Mo5WRu4 [P4/mmm] / GGA-PBEsol / cell volume per atom 15 Å3/atom
trigonal TiP₂O₆F₂ [P-3] / mBEEF (remark: doubtful) / hole conductivity effective mass (directional harmonic mean) 4.594 m_e
tetragonal BaAu₃Si [P4/nmm] / r²SCAN / ΔHf -0.6 eV/atom
Sr2CaMgCu4Sb4 [C2/m] / HSE / calculated electronic band gap 0.0 eV
tetragonal Ge₂Zn₂STe₃ [P4/mmm] / DFT-LDA (remark: doubtful: it includes the strain energy of another functional's geometry) / ΔHf -0.1 eV/atom
rhombohedral Sn₂GeSi [R-3m] / HSE / calculated electronic band gap 0.0 eV
rhombohedral ScInGaNiO₆ [R3] / r²SCAN / electronic DOS in a window of about ±0.2 eV centered on the Fermi energy 0.441 states/eV per atom / spin polarisation of the electronic states near the Fermi level 100 %
orthorhombic BaCu₂Se₂ [Pnma], biaxial ε∥ = -1.5%, (001) plane / CHGNet 0.3.0 (machine-learned potential) / cell volume per atom 22 Å3/atom [measured: unstrained BaCu2Se2 (Pnma): volume 21.75 Å³/atom (diffraction)]
tetragonal Ba₂Pt₃CuSn₄ [P-4m2], at 1 GPa / HSE / electronic DOS in a window of about ±0.2 eV centered on the Fermi energy 0.412 states/eV per atom
monoclinic Cu₃Al₅ [C2/m], at 16 GPa / EAM (force field) / cell volume per atom 12 Å3/atom
tetragonal EuCu₂Si₂ [I4/mmm], at 16 GPa / MACE-MPA-0 (machine-learned potential) / cell volume per atom 15 Å3/atom
TaMoRu3Co3 [P-4m2], +2.25% shear strain between [100] and [001] / DFT-LDA / electronic DOS in a window of about ±0.2 eV centered on the Fermi energy 0.952 states/eV per atom / strain energy per atom 4.202 meV/atom / τ_shear 4.622 GPa
Ta [Cccm] / r²SCAN / electronic DOS in a window of about ±0.2 eV centered on the Fermi energy 0.779 states/eV per atom
orthorhombic BaTiO₃ (BTO) [Amm2] / TASK / calculated electronic band gap 3.2 eV [measured: BaTiO3 (P4mm): band gap 3.1 eV (bulk)]
tetragonal Hf₄ZrMn₅ [P4/mmm], opposite spins on successive (110) layers / GGA-PBEsol / cell volume per atom 15 Å3/atom
orthorhombic SiCoGe [Pnma] / r²SCAN / cell volume per atom 14 Å3/atom
hexagonal Ti₄InCN₂ [P-6m2], constrained to the Ti₄AlCN₂ lattice / r²SCAN / average nearest-neighbor distance ⟨dNN⟩ 2.190 Å / In-site bond length averaged over the 12 nearest neighbours 2.942 Å
cubic TiCo [Pm-3m], ε_[111] = -2.4%, uniaxial / GGA-PBEsol / calculated electronic band gap 0.0 eV [measured: unstrained TiCo (Pm-3m): band gap 0 eV (a metal, no gap)]
trigonal Ni₂Co₄Al₃ [P-3m1], constrained to the Ti₂Co₄Al₃ lattice / vdW-DF-cx+SOC / electronic DOS in a window of about ±0.2 eV centered on the Fermi energy 1.300 states/eV per atom / maximum site-projected spin moment 1.205 μB / magnitude of the largest atomic orbital magnetic moment 0.070 μB
orthorhombic C₁₀H₆P₄O₄ [Fmmm] / HISS / calculated minimum direct energy gap 0.712 eV / hole conductivity effective mass (directional harmonic mean) 0.240 m_e
cubic TiFeCo₄ [F-43m] / PET-OMat-S (machine-learned potential) / bulk modulus B 170 GPa
hexagonal TaC (tantalum carbide) [P-62m], biaxial ε∥ = -1%, (10-10) plane / LAK / electronic DOS in a window of about ±0.2 eV centered on the Fermi energy 0.515 states/eV per atom
hexagonal NaGaAsH [P6₃mc] / LDA (VWN) / calculated minimum direct energy gap 1.043 eV
Ni5Cu3 [Cmmm] / r²SCAN / bulk modulus B 196 GPa